DFT results

WC predicts that triclinic ordered In0.5Al0.25Ga0.25S (space group P1) has a theoretical direct gap Eg,dir of 1.322 eV. When GaSe (2H epsilon layered hexagonal, P-6m2) is measured, the smallest direct gap is 2.02 eV (300 K, optical absorption). HSE06+D3(BJ) gives monoclinic GaSe (space group C2/m) a theoretical direct gap Eg,dir of 2.104 eV. hybrid DFT (HSE06) predicts that monoclinic Ca3AlGa2Si2NbO14 (space group C2) (uniaxial strain ε = +1% along [100]) has a theoretical direct gap Eg,dir of 5.522 eV. In experiments on unstrained Mg3V2O8 (Cmce), the optical gap is 3.85 eV (fundamental absorption boundary, optical absorption). PBE0 predicts that Mg3V2O8 (space group Cmce) (+3.6% uniaxial strain along [001], other dimensions held) has a theoretical direct gap Eg,dir of 5.702 eV. HSEsol predicts that trigonal PbCdSSe (space group P3m1) (constrained to the PbHgSSe lattice) has a theoretical direct gap Eg,dir of 2.017 eV. DFT-PBEsol predicts that triclinic ordered LiIn0.5Al0.5Se0.5S1.5 (space group P1) (+0.8% (001) biaxial strain) has a theoretical direct gap Eg,dir of 2.622 eV. DFT-PBEsol gives In5Ga2P5As2 (space group R3m) (+0.75% biaxial strain in the (0001) plane) (remark: doubtful: the gap is so narrow that the bands may be crossed or inverted) a theoretical direct gap Eg,dir of 0.110 eV. hybrid DFT (HSE06) gives tetragonal AlGa2PSb2 (space group I-4m2) a theoretical direct gap Eg,dir of 1.260 eV and a harmonic average of the effective mass of holes over crystal directions of 0.164 m_0. WC gives tetragonal Mg2ZnO3 (space group I4/mmm) (external pressure of 16 GPa) a theoretical direct gap Eg,dir of 4.071 eV. hybrid DFT (HSE06) gives orthorhombic Bi2WO6 (space group Aea2) a theoretical direct gap Eg,dir of 3.297 eV. hybrid DFT (HSE06) gives monoclinic SrIn2I4 (space group C2/m) (-0.8% (010) biaxial strain) a theoretical direct gap Eg,dir of 2.983 eV. hybrid DFT (HSE06) gives trigonal KAgZrF6 (space group P312) a theoretical direct gap Eg,dir of 5.455 eV. Experiment gives TeO2 (alpha-TeO2 (paratellurite), P41212) a smallest direct gap of 3.79 eV (powder, diffuse reflectance spectroscopy). revTPSS gives orthorhombic TeO2 (space group Fdd2) a theoretical direct gap Eg,dir of 4.085 eV. HSE06+D3(BJ) gives In3GaSe3S (space group R3m) (+4.5% shear strain between [1-100] and [0001]) a theoretical direct gap Eg,dir of 1.229 eV, an E_strained − E_unstrained of 1.819 meV/atom and a shear stress of 0.438 GPa. hybrid DFT (HSE06) gives trigonal CsKZrF6 (space group P312) a theoretical direct gap Eg,dir of 8.912 eV. evGW@r²SCAN gives orthorhombic Li4CuNBrCl (space group Imm2) a theoretical direct gap Eg,dir of 2.854 eV. DFT (r2SCAN) predicts that MgCdGe2P4 (space group I-4) has a theoretical direct gap Eg,dir of 1.802 eV. hybrid DFT (HSE06) predicts that rhombohedral BaCO3 (space group R3m) (+0.5% (0001) biaxial strain) has a theoretical direct gap Eg,dir of 6.493 eV, an E_strained − E_unstrained of 0.175 meV/atom and an average in-plane stress (σxx + σyy)/2 (tensile > 0) of 0.518 GPa. hybrid DFT (HSE06) gives rhombohedral Zr2TiS3Se3 (space group R3) a theoretical direct gap Eg,dir of 1.505 eV. DD-RSH-CAM gives tetragonal Y2TiMoO8 (space group I-4) a theoretical direct gap Eg,dir of 5.154 eV. hybrid DFT (HSE06) predicts that monoclinic HfSi3O8 (space group C2/m) has a theoretical direct gap Eg,dir of 5.314 eV. r²SCAN-L gives tetragonal Ga2AlP2As (space group I-4m2) (-1.5% (001) biaxial strain) a theoretical direct gap Eg,dir of 1.749 eV. B3PW91 predicts that orthorhombic ordered GaP0.25As0.25Sb0.5 (space group Pmm2) (uniaxial strain ε = -0.75% along [010]) has a theoretical direct gap Eg,dir of 1.016 eV. SCAN0 predicts that orthorhombic KMg3ZnPAs2 (space group Pmm2) has a theoretical direct gap Eg,dir of 2.713 eV.